* MgZnO₂ (P3̄m1, #164), under 5 GPa: TPSS calculated band gap 2.12 eV; vs measured: MgZnO2 (alloy, P63mc): band gap = 4.5 eV (film)